First-principles data

Y$_{2}$Sc$_{2}$CSb$_{2}$ in I4/mmm, #139, neutral $\mathrm{V_{C}}$ center, 35-atom simulation cell / HSE06 / density of states within about 0.4 eV of the Fermi energy 0.694 states/eV per atom
MgCdCu3Ga in P63mc / HSE06 / density of states within about 0.4 eV of the Fermi energy 0.157 states/eV per atom
BaMgAu$_{2}$, (11-20) film, about 14 Å thick, orientation given in the ordered crystal's axes, with silver in place of the outermost gold / HSE06 / density of states within about 0.2 eV of the Fermi energy 0.474 states/eV per atom
CoPtSn$_{8}$ in C222, #21 / PBEsol / heat of formation -0.22 eV/atom
(100) TiAg$_{4}$ surface in I4/m, #87, 16.1 Å thick film / r2SCAN / electron work function 4.34 eV
LaY2Cu in P4/mmm / PBEsol / second-order elastic constant C$_{13}$ 34.36 GPa / second-order elastic constant C$_{33}$ 55.56 GPa / second-order elastic constant C$_{44}$ 32.24 GPa / VRH Poisson's ratio 0.275 / aggregate compressional wave velocity V$_{P}$ 3.626 km/s / v$_{t}$ (polycrystal) 2.018 km/s
(100) ZrRuPdGa surface in I-4m2, #119, 6.3 Å thick film / v2-sregTM / electron work function 4.15 eV
Zn3Al3As2PS3 in Cm / r2SCAN / calculated VBM–CBM gap 2.08 eV
Ti$_{4}$SiC$_{2}$Sb in P-6m2, #187 / r2SCAN / a-axis length 3.142 Å / cell parameter along the c axis 12.99 Å / ρ$_{calc}$ 5.462 g cm⁻³ / average nearest-neighbour interatomic distance 2.299 Å / minimum nearest-neighbour distance 2.129 Å
Zr$_{5}$NbC$_{5}$ in C2/m, #12 / r2SCAN / density of states within about 0.4 eV of the Fermi energy 0.315 states/eV per atom
Ti$_{2}$Pt$_{9}$In in P4/mmm, #123, neutral $\mathrm{In_{Pt}}$ center (site 2 of 4), 24-atom simulation cell / PBEsol / density of states within about 0.4 eV of the Fermi energy 0.574 states/eV per atom
VW$_{2}$Si$_{6}$ in I4/mmm, #139, $\mathrm{Mn_{V}}$ center, 1/4 substitution / HSE06 / substitution energy 1.97 eV
Cd2Hg3S3Se2 in Imm2 / Stillinger-Weber (force field) / lowest zone-center optical phonon frequency (negative if imaginary) 43.69 cm^-1
Ga6Te3SeS2 in Cm, sheet, 1 layer / r2SCAN+D3(BJ) (remark: doubtful) / electron affinity χ 3.45 eV
Nb$_{4}$AsP$_{3}$ in Cm, #8, neutral $\mathrm{V_{Nb}}$ center (site 1 of 8), 32-atom simulation cell / r2SCAN / mean radial displacement of the defect's first coordination shell (positive outward) -0.021 Å / largest displacement magnitude among host-lattice atoms 0.116 Å
Y$_{2}$CoPtC in P4/mmm, #123 / optB86b-vdW / density of states within about 0.4 eV of the Fermi energy 0.495 states/eV per atom
InAl$_{6}$Sb$_{7}$ in R3m, #160 / PBEsol / second-order elastic constant C$_{13}$ 28.40 GPa / second-order elastic constant C$_{33}$ 99.64 GPa / second-order elastic constant C$_{44}$ 24.41 GPa / VRH Poisson's ratio 0.274 / empirically predicted hardness H$_{V}$ 4.176 GPa
triclinic CuWO$_{4}$ / PBEsol (remark: not the ground state) / a-axis length 4.693 Å / lattice constant b 4.866 Å / cell parameter along the c axis 5.875 Å; vs experiment: a = 4.709, b = 5.845, c = 4.884 Å (triclinic cuproscheelite, powder x-ray diffraction, on the paper's own axes)
CdIn$_{5}$Al$_{6}$N$_{12}$ in Amm2, #38, two solute atoms near each other / r2SCAN / a-axis length 10.23 Å / lattice constant b 13.04 Å / cell parameter along the c axis 9.205 Å / d$_{min}$(Cd–Cd) 3.188 Å
CaMo$_{6}$Se$_{8}$ in R-3, #148, $\mathrm{P_{Se}}$ center (next to 1 Ca and 3 Mo), 1/16 substitution / PBEsol / density of states within about 0.4 eV of the Fermi energy 0.464 states/eV per atom
Ti$_{2}$CoNi$_{2}$Si$_{4}$ in P-3m1, #164, neutral $\mathrm{Si_{Ni}}$ center, supercell size: 36 atoms, reference: pure elements / PBEsol / ΔE$_{f}$ 1.98 eV
Ge$_{7}$S$_{3}$Se$_{4}$ in Cm, #8, neutral $\mathrm{V_{Se}}$ center (site 3 of 4), supercell size: 42 atoms, reference: pure elements / PBEsol / ΔE$_{f}$ 2.48 eV
TiCo$_{6}$Al$_{5}$ in Cmmm, #65, neutral $\mathrm{V_{Al}}$ center (site 3 of 3), supercell size: 36 atoms, reference: pure elements / r2SCAN+rVV10 (remark: doubtful: it includes the strain energy of another functional's geometry) / ΔE$_{f}$ 3.04 eV
Zn$_{3}$Si$_{3}$WO$_{12}$ in R3, #146, $\mathrm{B_{Si}}$ center, 1/6 substitution / r2SCAN / M$_{tot}$ per cell 1 μB / largest local spin magnetic moment μ$_{spin}$ 0.536 μB
MgZn$_{2}$S$_{3}$ in Cm, #8 / PBE0 / calculated largest E$_{g}$ near the Fermi energy 4.372 eV / calculated HOMO-LUMO gap 4.372 eV
(100) Fe$_{2}$Pt$_{3}$ surface in Fdd2, #43, 4.6 Å thick film / LDA / magnetic moment per atom 1.52 μB per atom
Cu$_{2}$ZnGeTe$_{4}$ in I-42m, #121, $\mathrm{Si_{Ge}}$ center, 1/4 substitution / PBEsol / substitution energy 0.04 eV
CsZn4As3 in No. 123, neutral As vacancy (VAs) (4-fold site), 32-atom cell, from the pure elements / LDA (remark: doubtful: it includes the strain energy of another functional's geometry) / ΔE$_{f}$ 2.40 eV
Sr$_{3}$MnN$_{3}$ in Cmcm, #63, $\mathrm{Zn_{Mn}}$ center, 1/4 substitution / HSE06 (remark: doubtful: it includes the strain energy of another functional's geometry) / substitution energy 1.31 eV
W$_{8}$Mo in I4/mmm, #139 / EAM (force field) / G$_{VRH}$ 153.6 GPa / E$_{Hill}$ 393.9 GPa / second-order elastic constant C$_{11}$ 504.9 GPa / second-order elastic constant C$_{12}$ 199.5 GPa / second-order elastic constant C$_{13}$ 199.0 GPa / second-order elastic constant C$_{33}$ 504.0 GPa
NbMo$_{4}$Pt$_{2}$Cu in P-4m2, #115, neutral $\mathrm{Mo_{Nb}}$ center, supercell size: 32 atoms, reference: pure elements / HSE06 (remark: doubtful: it includes the strain energy of another functional's geometry) / ΔE$_{f}$ 1.03 eV
YRhAl$_{4}$Ge$_{2}$ in R-3m, #166 / r2SCAN / a-axis length 4.094 Å / cell parameter along the c axis 31.62 Å